DFT results

Task: estimate the HSE06 result for AgAlSe2 [P-4m2, No. 115].
Answer: computed E_gap 1.84 eV
In the lab, AgAlSe2 (I-42d) shows a band gap of 2.7 eV (powder, diffuse reflectance).

Task: estimate the r2SCAN result for TiTaNb2 [F-43m].
Answer: computed E_gap 0.00 eV